First-principles data

According to DFT-r2SCAN, Pb2Ge2Se2STe3 (Cm) (remark: doubtful: it includes the strain energy of another functional's geometry) has a Pb2Ge2Se3Te3–Pb2Ge2S3Te3 mixing energy (Cm endmembers as reference) of -9.196 meV per atom.
At the r2SCAN+D3(BJ) level, a two-dimensional (2D) nanosheet of tin(IV) fluoride (I4/mmm) (N = 2 layers) shows a mean nearest-neighbour distance of 1.950 Å.
According to DFT-PBE, the (11-20) surface plane of CaTiO2Te (P3m1) (d_slab = 5.5 Å) has a mean nearest-neighbour distance of 2.118 Å, a slab thickness d between the centres of the outermost atoms of 4.637 Å and a shortest interatomic distance d_min of 1.771 Å.
At the DFT-HSE06 level, the (001) surface of diamond-cubic Ge (Fd-3m) (18.7 Å film, hydrogen-capped) shows a calculated electronic band gap of 1.17 eV.
According to DFT-PBE, the (100) surface of C54 TiSi2 (Fddd) (6.0 Å film) (remark: doubtful: it includes the strain energy of another functional's geometry) has a surface energy σ of 2.14 J/m^2.
According to PBE+D3(BJ), MnBi2Te4 (R-3m) has a calculated electronic band gap of 0.30 eV. In experiments on MnBi2Te4 (R-3m), the band gap is 0.17 eV (single crystal, 30 K, infrared interband onset).
At the DFT-r2SCAN level, the (010) surface plane of Ti3MoN2 (Imm2) (d_slab = 4.1 Å) shows a density of states within about 0.2 eV of the Fermi energy of 0.909 states/eV per atom.
At the PBE0@PBE level, the (0001) surface plane of ilmenite-type magnesium metagermanate (R-3) (d_slab = 9.2 Å) shows an EA of 1.30 eV.
At the DFT-PBE level, a neutral vacancy on the nitrogen sublattice in TaMoN2 (P-3m1) (simulation box of 36 atoms) shows an average outward relaxation of the first-neighbor shell around the defect of 0.012 Å and a maximum change in position of a host atom of 0.024 Å.
At the DFT-PBEsol level, the (110) surface plane of L10 NiFe (P4/mmm) (d_slab = 8.7 Å) shows a vacuum work function of 4.72 eV.
According to MACE-MPA-0+D3(BJ) (machine-learned potential), Bi3SbSe2Te4 (Pm) has a formation enthalpy of -0.28 eV per atom.
According to DFT-PBE, the (10-10) surface plane of In6SbAs2P3 (P31m) (d_slab = 6.5 Å) has an ionization energy of 5.16 eV.
At the DFT-PBEsol level, the (001) surface plane of Ti4VCN4 (Immm) (d_slab = 7.4 Å) shows a mean nearest-neighbour distance of 2.020 Å, a slab thickness d between the centres of the outermost atoms of 5.873 Å and a shortest interatomic distance d_min of 1.961 Å.
At the DFT-r2SCAN level, the (110) surface of 3C-SiC (F-43m) (12.4 Å film, hydrogen-capped) (remark: doubtful: it includes the strain energy of another functional's geometry) shows a surface energy referenced to the bulk and molecular H2 of -0.045 J/m^2.
According to PBE+D3, a neutral Sb vacancy in Li6SbBi (R-3m) (under -0.5% of biaxial strain in the (0001) plane ({111} on the underlying cubic axes), 32-atom cell) (remark: doubtful: the moment doesn't fit the electron count, so bands are partly filled on this k-mesh) has a cell spin magnetic moment of 0.777 μB and a maximum atom-resolved spin moment of 0.079 μB.
At the DFT (LDA) level, a two-dimensional (2D) nanosheet of rhombohedral antimony telluride (R-3m) (N = 2 layers) shows an electron effective mass of 0.08 m_0.
At the MACE-MPA-0 (machine-learned potential) level, gallium-site zinc (site 2 of 3) in Ga3Nb3N8 (Pm) (site fraction 1/6) shows a substitutional energy of 0.74 eV.
At the DFT (LDA) level, 3R-calcium disilicide (R-3m) (-1.2% biaxial strain in the (0001) plane) (remark: doubtful) shows a density of states within about 0.4 eV of the Fermi energy of 0.216 states/eV per atom.
According to DFT-HSE06, a two-dimensional (2D) nanosheet of In2SeS (P-3m1) (N = 2 layers) has an EA of 4.30 eV.
At the DFT-PBE level, HfNF (Pmn21) shows an electron effective mass of 0.88 m_0.
According to SevenNet-0 (machine-learned potential), aluminum-site mercury in lanthanum aluminate (I4/mcm) (site fraction 1/8) has a substitutional energy of 9.83 eV.
At the DFT-r2SCAN level, the (001) surface plane of copper (Fm-3m) (d_slab = 19.6 Å) shows a vacuum work function of 4.54 eV. Experiment gives the (001) surface of Cu (Fm-3m) a work function of 4.59 eV (fcc, single crystal, (001) face).
According to DFT-PBE, the (100) surface of Hf2TaC3 (C2/m) (6.8 Å film) has a vacuum work function of 3.66 eV.
At the DFT-PBEsol level, the (10-10) surface of wurtzite ZnSe (P63mc) (6.9 Å film) shows an EA of 3.83 eV. Experiment gives ZnSe (F-43m) an electron affinity of 4.09 eV (approximate value).